Simulation summary

compound  space group  case  theory  remark  result  expt.
hexagonal InTe (indium monotelluride)  P-6m2, hexagonal  -  r2SCAN+D3(BJ)  -  mh* (harmonic average over directions) 0.182 m_e  InTe (tetragonal, I4/mcm): hole mass = 0.26 m_e
body-centered cubic silver  -  -  SevenNet-l3i5 (machine-learned potential)  -  cell volume per atom 18.2 Å³ per atom  Ag (Fm-3m): volume = 16.87 Å³/atom (diffraction)
orthorhombic IrCoCu2Al4  Cmm2, orthorhombic  neutral Co on the Al site (site 2 of 3), supercell size: 32 atoms, reference: pure elements  GGA-PBEsol  -  E_f 2.09 eV  -
Pd2Ni3  C2/m  (100) surface, 7.4 Å film  r²SCAN  -  work function 4.71 eV  -
InGaAsBi  R3m  (11-20) surface, 11.0 Å film  GGA-PBEsol  -  IP 4.41 eV  -
InBN2  P-4m2  -  r²SCAN  doubtful: it includes the strain energy of another functional's geometry  mixing enthalpy with respect to F-43m BN and F-43m InN 639.9 meV/atom  -
orthorhombic TiGaSb (100)  Fdd2, orthorhombic  7.9-Å-thick slab  PET-OMat-S (machine-learned potential)  -  surface energy γ 1.09 J m⁻²  -
hexagonal CaHCl (calcium hydride chloride)  P6_3/mmc, hexagonal  -  GGA-PBE  -  a 3.847 Å; lattice parameter c 8.171 Å  -
YCI  -  neutral I vacancy in a sheet, 24-atom cell  r²SCAN  -  density of states within about 0.4 eV of the Fermi energy 0.273 states/eV per atom  -
Nb2CN  Imm2  (100) surface, 4.5 Å film  r²SCAN  -  mean NN distance 2.095 Å; distance between the top and bottom atomic planes of the slab 2.776 Å; shortest interatomic distance 2.023 Å  -
AlNO4  I-4  -  PBE0@PBE  -  calculated smallest direct gap 9.133 eV  -
monoclinic AlGa3O6  Cm, monoclinic  -  GGA-PBE  -  formation enthalpy -2.13 eV per atom  -